DFT-PBE gives tetragonal VIr a shear modulus of 120.3 GPa and a modulus of elasticity in tension of 315 GPa. In the lab, KFeO2 (Pbca) shows an ordered moment of 3.91 μB (for Fe). r²SCAN+U gives KFeO2 (Pna21) a largest atomic magnetic moment of 3.68 μB, a magnetic polarization J of 0.00 T and a ferromagnetic stabilization energy relative to the lowest competing magnetic order of -315 meV per magnetic atom. DFT-PBE gives monoclinic PbCl4 (P21/c) a calculated E_g of 0.9 eV. In experiments on Ba2YInSe5 (Cmc21), the band gap is 2.31 eV (powder, diffuse reflectance). DFT-HSE06 gives orthorhombic Ba2YInSe5 (Cmc21) a calculated E_g of 2.1 eV. DFT-r2SCAN gives monoclinic Li2MgNi2O5 (Cm) a formation enthalpy of -1.8 eV per atom. r²SCAN+U gives tetragonal Mn18VO20 (P-42m) a magnetic moment per atom of 0.2 μ_B/atom. r²SCANh gives BeClF (Pna21) a formation enthalpy of -2.6 eV per atom. DFT-r2SCAN gives hexagonal ThNiCu (P6/mmm) a magnetic moment per atom of 0.0 μ_B/atom. Experiment gives CoTeO4 (P21/c) a band gap of 2.42 eV (dirutile-type monoclinic, optical absorption spectroscopy). r²SCAN+U+rVV10 gives monoclinic CoTeO4 (P21/c) a calculated E_g (direct) of 1.23 eV. Experiment gives SbSI (Pnma) a band gap of 1.88 eV. an optimally tuned hybrid with spin-orbit coupling gives paraelectric SbSI a calculated E_g of 2.3 eV. Measurements on TlY2Cl7 (phase not stated) find a density of 3.77 g/cm³ (single crystal, 5% Ce-doped). DFT-HSE06 gives monoclinic TlY2Cl7 (Cm) a calculated E_g (direct) of 5.24 eV and a ρ of 3.42 g/cm3. When BiOI (P4/nmm) is measured, the density is 7.922 g/cm³. r²SCAN+rVV10 gives BiOI (R-3m) a ρ of 7.67 g/cm3, an energy relative to the most stable decomposition products of 132 meV per atom and a cohesive energy per atom of 3.25 eV per atom. Experiment gives TaS2 (Fmm2) a volume of 35.06 Å³/atom (diffraction). DFT-PBE gives trigonal TaS2 (P-3m1) a volume of 22 Å3/atom. When NiS (α) is measured, the formation enthalpy is -82 kJ/mol. DFT-r2SCAN gives tetragonal NiS (P42/m) a formation enthalpy of -0.4 eV per atom. r²SCAN+rVV10 predicts that cubic Ba2AuBi (Fm-3m) has a ρ of 7.95 g/cm3, an energy relative to the most stable decomposition products of 23 meV per atom and a cohesive energy per atom of 3.71 eV per atom. DFT-r2SCAN predicts that orthorhombic Y3Au4Ge4 (Immm) has a ρ of 9.81 g/cm3, an energy relative to the most stable decomposition products of 48 meV per atom, a cohesive energy per atom of 4.50 eV per atom and an electronic density of states at the Fermi level N(E_F) of 0.32 per eV per atom. DFT-r2SCAN predicts that hexagonal Y2ScAl3 (P63/mmc) (no spin) has a formation enthalpy of -0.5 eV per atom. r²SCAN+rVV10 predicts that trigonal Li2VO2 (P-3m1) has a largest atomic magnetic moment of 2.14 μB, a magnetic polarization J of 0.00 T and a ferromagnetic stabilization energy relative to the lowest competing magnetic order of -229 meV per magnetic atom. r²SCAN+U predicts that rhombohedral Mn2FeTaO6 (R3) has a largest atomic magnetic moment of 4.18 μB, a magnetic polarization J of 0.00 T and a ferromagnetic stabilization energy relative to the lowest competing magnetic order of -64 meV per magnetic atom. r²SCAN+rVV10 predicts that orthorhombic Ba4CuO5 (Cmcm) has a largest atomic magnetic moment of 0.47 μB, a magnetic polarization J of 0.00 T and a ferromagnetic stabilization energy relative to the lowest competing magnetic order of -71 meV per magnetic atom. r²SCAN+U gives tetragonal Li2CoInO4 (P4122) a formation enthalpy of -1.8 eV per atom. r²SCAN+U predicts that orthorhombic Rb5Mn6F17 (Immm) has a compression modulus of 63 GPa. HSE06+D3 gives cubic Cs2TlCuF6 (Fm-3m) a calculated E_g (direct) of 2.04 eV and a ρ of 5.84 g/cm3. DFT-r2SCAN gives rhombohedral TlLa2CuO6 (R-3) a volume of 13 Å3/atom.